First-principles data

We ran rMS-RPBEl on K2NiF4-type Sr$_2$VO$_4$ and found that its density of electronic states g(E) within roughly 0.2 eV on either side of the Fermi level is 0.311 states/eV per atom, its spin polarisation near the Fermi level is 97.94 % and its largest local magnetic moment (spin contribution) is 1.010 μB.
We ran HSE on ordered LaAlSe$_{0.5}$S$_{1.5}$ (Pm) and found that its formation energy from the elements is -1.59 eV/atom.
When Cu2CaGeSe4 (I-42m) is calculated with LAK (remark: doubtful), the reciprocal of the direction-averaged inverse hole effective mass is 0.789 m_0.
Experiment gives unstrained Sb2Se2Te (R3m) a volume of 28.79 Å³/atom (diffraction). We ran rev-vdW-DF2 on Sb$_2$Se$_2$Te (R3m) (uniaxially strained by -0.5% along [0001]) and found that its cell volume per atom is 28.9 Å^3/atom.
When Y$_3$Sb$_2$Te (P$\bar{3}$m1) is calculated with PET-OMat-S (machine-learned potential), the K$_0$ is 60 GPa.
When B$_3$AlSb$_3$As (Amm2) (under an applied pressure of 1.5 GPa) is calculated with OFR2, the cell volume per atom is 19.2 Å^3/atom.
Measurements on Ga2Se3 (α, sphalerite, F-43m) find a smallest direct gap of 2.1 eV. When orthorhombic Ga2Se3 (Imm2) is calculated with MS0, the calculated lowest direct bandgap is 1.229 eV.
We ran GGA-PBEsol on Rb$_2$LiBi (Cmcm) (remark: doubtful) and found that its reciprocal of the direction-averaged inverse hole effective mass is 1.799 m_0.
We ran GGA-PBEsol on AgCoP (F$\bar{4}$3m) and found that its C$_{12}$ is 125.2 GPa, its C$_{44}$ is 22.28 GPa, its largest local magnetic moment (spin contribution) is 0.176 μB, its ν (Hill average) is 0.413, its aggregate compressional wave velocity V$_P$ is 4.926 km s⁻¹ and its polycrystalline transverse sound velocity is 1.893 km s⁻¹.
When Sn$_3$WS$_6$Se$_2$ (P3m1) is calculated with rVV10, the C$_{33}$ is 38.61 GPa, the C$_{44}$ is 8.68 GPa and the ν (Hill average) is 0.274.
When Cu$_2$TiBr$_6$ (R$\bar{3}$) is calculated with HSEsol, the calculated bandgap energy is 1.56 eV.
We ran GGA-PBEsol on KYO$_2$ (P6$_3$/mmc) (remark: without LO-TO splitting) and found that its top zone-centre optical mode is 509 1/cm.
We ran optB88-vdW on Zr$_2$W$_3$N$_5$ (P$\bar{6}$m2) and found that its density of electronic states g(E) within roughly 0.2 eV on either side of the Fermi level is 0.292 states/eV per atom.
We ran GGA-PBEsol on Cr$_7$Ir (I4/mmm) (remark: doubtful) and found that its K$_0$ is 250 GPa.
In the lab, InSb (F-43m) shows a = 6.478 Å (zincblende) and a density of 5.7751 g/cm³ (zincblende, 300 K). We ran r²SCAN on zinc-blende InSb (F-43m) and found that its unit-cell edge length a is 6.556 Å, its mass density is 5.578 g cm⁻³, its nearest-neighbor distance averaged over all atoms is 2.839 Å, its minimum first-shell distance around Sb is 2.839 Å and its d$_{max}$ from Sb to its first coordination shell is 2.839 Å.
When InGeTe2 (R-3m) is calculated with vdW-DF (remark: without LO-TO splitting), the top zone-centre optical mode is 125 1/cm.